Calculated properties

formula; space group; system; experiment; method; remark; result
Hf2Zr2WC5 (hafnium zirconium tungsten carbide); R-3m, No. 166; -; -; PBE; -; DOS within ~0.4 eV of E_F 0.234 states/eV per atom
intermetallic VIr3; Pm-3m, No. 221; neutral hydrogen interstitial defect (H_i), 32-atom cell; -; r2SCAN+rVV10; -; DOS within ~0.4 eV of E_F 0.576 states/eV per atom
L12 Ni3Fe; Pm-3m, No. 221; -; ordered moment 2.97 μB (for Fe, neutron diffraction); PBEsol; -; "DOS within ~0.4 eV of E_F 0.868 states/eV per atom; spin polarization near the Fermi level -57.78 %; largest single-site spin moment (m_max) 2.832 μB"
intermetallic La3Sn; Pm-3m, No. 221; cadmium-for-tin substitution (Cd_Sn), 1 in 8; -; PW91; -; DOS within ~0.4 eV of E_F 1.244 states/eV per atom
intermetallic InPdAu3Sn3; Pm, No. 6; -; -; PBEsol; -; DOS within ~0.4 eV of E_F 0.379 states/eV per atom
HfTaC2 (hafnium tantalum carbide); R-3m, No. 166; -; -; SCAN; -; DOS within ~0.4 eV of E_F 0.257 states/eV per atom
intermetallic IrRhCu6; P-6m2, No. 187; neutral carbon interstitial defect (C_i), 24-atom cell; -; PBE; -; DOS within ~0.4 eV of E_F 0.622 states/eV per atom
Pt3CuAl4; R3; Cd substituting for Cu, 1 in 4; -; r²SCAN; -; DOS within ~0.4 eV of E_F 0.239 states/eV per atom
InAlAsSb; P3m1; -; -; r²SCAN; -; DOS within ~0.4 eV of E_F 0.035 states/eV per atom
B20 AlPt; P2_13, No. 198; -; -; PBE; doubtful; DOS within ~0.4 eV of E_F 0.178 states/eV per atom
Si2CGe; P3m1, No. 156; neutral silicon vacancy (V_Si) (next to 4 Ge), 32-atom cell; -; r2SCAN+D3(BJ)-ATM; doubtful; DOS within ~0.4 eV of E_F 0.121 states/eV per atom
AuCu3-type YSn3; Pm-3m; -; -; revTPSS; -; DOS within ~0.4 eV of E_F 0.511 states/eV per atom